Calculated properties

LaRu2Si (Cmcm), (010) surface; RPBE; RPBE molecular adsorption energy of N₂: -0.68 eV
TlGaSiSe₄ (I222, no. 23); HSE06; calculated smallest valence-to-conduction band separation at the same k-point: 3.09 eV
NiAl2GeO6 (R3); PBE0; atomic volume: 9 Å³/atom
SrMg₂N₂ (P-3m1, no. 164); r²SCAN+rVV10; magnetic moment: 0.0 μB per atom
AgCr₂As₂S₄ (R-3m, no. 166); r2SCAN; theoretical density: 4.62 g/cm³; energy relative to competing phases: 43 meV/atom; crystal binding energy relative to isolated atoms: 3.64 eV/atom; DOS(EF): 0.29 per eV per atom
VCoB₃ (Cmcm, no. 63); r2SCAN; K0: 306 GPa
Sr₃BeIn₈I₃₂ (P1, no. 1); optB86b-vdW; atomic volume: 44 Å³/atom
niobium disulphide (P-62c, no. 190); HSE06; calculated energy gap: 0.0 eV [measured: NbS2 (P63/mmc): band gap = 0 eV (a metal, no gap)]
BaLaScOsSiO3 (P4/nmm); r2SCAN; formation energy per atom: -2.6 eV/atom
CsTi₂TaS₆ (P-6c2, no. 188); r2SCAN; atomic volume: 27 Å³/atom
Mn₂FeGa₃ (P4/mmm, no. 123); r2SCAN; magnetic moment: 0.0 μB per atom
BeMo₂O₄ (Pnma, no. 62); r²SCAN+U; formation energy per atom: -2.2 eV/atom
Ti3VO6 (Pc); r2SCAN (remark: the magnetic order is undecided); magnetic moment: 0.1 μB per atom
Lu₂NiSb₂ (I-42d, no. 122); r²SCAN+rVV10; formation energy per atom: -1.0 eV/atom
corundum-type Ti2O3 (R-3c), (11-20) surface; r2SCAN; surface formation energy: 1.4 J m⁻²
PaB2C (Pmma); r2SCAN; formation energy per atom: -0.6 eV/atom
rock salt yttrium monotelluride (Fm-3m, no. 225), (100) surface plane, slab: large; RPBE; E_ads(H) from RPBE: 0.15 eV
TaRh₃Al₂ (P4/mmm, no. 123); r2SCAN; modulus of rigidity (G): 123 GPa; Young modulus: 314 GPa
Sc₉Bi₅O₅ (P4/n, no. 85); r²SCAN+rVV10; atomic volume: 19 Å³/atom
PbSnP₄N₈ (Cm, no. 8); r²SCAN+rVV10; atomic volume: 14 Å³/atom
Bi₈Cu₇S₁₅ (Pm, no. 6); r2SCAN; atomic volume: 23 Å³/atom
CaThPd₆B (R3m, no. 160), (11-20) surface plane; r2SCAN; electron work function: 4.1 eV
LaOs2GeSi (I4mm); r2SCAN; average energy of a set of vacancies: 2.56 eV
BiMn7O12 (C2/m), (211) surface; r2SCAN; surface formation energy: 1.1 J m⁻²